crystal & symmetry & case & method & ionization energy [eV] & experiment \\
\hline
B4 ZnO(10-10) & - & 11.2 Å film & PBEsol & 5.85 & ionisation energy = 7.82 eV ((10-10) face) \\
Na2Ag3Cl5(010) & C2/m, no. 12 & 7.9 Å film & PBE+D3 & 5.10 & - \\
Sc2PCl2I & - & Br substituting for I in a sheet, 1 in 4 & HSE06 & 4.91 & - \\
TiGe2O6(001) & C2, no. 5 & 17.3 Å film & PBEsol+U & 8.04 & - \\